We ran PBEsol+DMFT on a neutral Sb monovacancy (V_Sb) in Ti6CoSb2 (space group P-62m) (27-atom cell) and found that its long-time d-shell moment in the paramagnet (maximum over sites) is 0.279 μB and its largest instantaneous d-shell moment m_inst is 1.711 μB. We ran r2SCAN on the (110) surface plane of ordered Hf1.5Zr0.5Co (space group Pmc21) (11.4 Å film) and found that its density of states within about 0.2 eV of the Fermi energy is 0.763 states/eV per atom. When a Mg substitutional on Zn (Mg_Zn) (site 3 of 3) in Sr5Zn6 (space group C2/m) (1 in 18) is calculated with r²SCAN+D3(BJ)-ATM, the density of states within about 0.4 eV of the Fermi energy is 0.785 states/eV per atom. We ran r2SCAN on the (010) surface plane of Hg3SSe2 (space group Cc) (6.4 Å film) and found that its γ_surf is 0.25 J/m2. We ran PBEsol on the (010) surface plane of Au4Al (space group Cmmm) (19.5 Å film) and found that its γ_surf is 1.13 J/m2. We ran SG4 on a Ge substitutional on Si (Ge_Si) in wurtz-stannite Cu2CdSiS4 (1 in 4) and found that its theoretical widest gap in the density of states around EF is 0.948 eV and its theoretical occupied-unoccupied gap is 0.948 eV. Measurements on undoped Cu2CdSiS4 (wurtz-stannite, Pmn21) find a band gap of 2.45 eV (300 K, indirect). When LaCu7O12 (space group Im-3) is calculated with r2SCAN, the lattice parameter a is 7.289 angstrom. When the (001) surface plane of Li2O (lithia) (space group P42/mnm) (13.8 Å film) is calculated with GW (G₀W₀@r²SCAN) (remark: doubtful), the theoretical Eg is 5.57 eV. When bulk Li2O (Fm-3m) is measured, the band gap is 8.0 eV. When CaN6 (space group Fddd) is calculated with PET-OMAD-S (machine-learned potential), the formation energy from the elements is -0.30 eV/atom. As measured, CaN6 (Fddd) has a formation enthalpy of 3.5 kcal/mol (298 K). When a Mo substitutional on Ti (Mo_Ti) in TiS2 (titanium(IV) sulfide) (space group I41/amd) (1 in 8) is calculated with r2SCAN (remark: doubtful), the substitutional energy is 2.84 eV. We ran PBEsol on Hf2TaSi2 (space group P4/mbm) and found that its frequency of the lowest Γ-point optical mode (negative values denote imaginary frequencies) is 99.34 cm^-1. We ran HSE06 on a Pd substitutional on Ni (Pd_Ni) (site 1 of 3) in TaNi7 (space group P-6m2) (1 in 21) (remark: doubtful: it includes the strain energy of another functional's geometry) and found that its substitutional energy is -0.37 eV.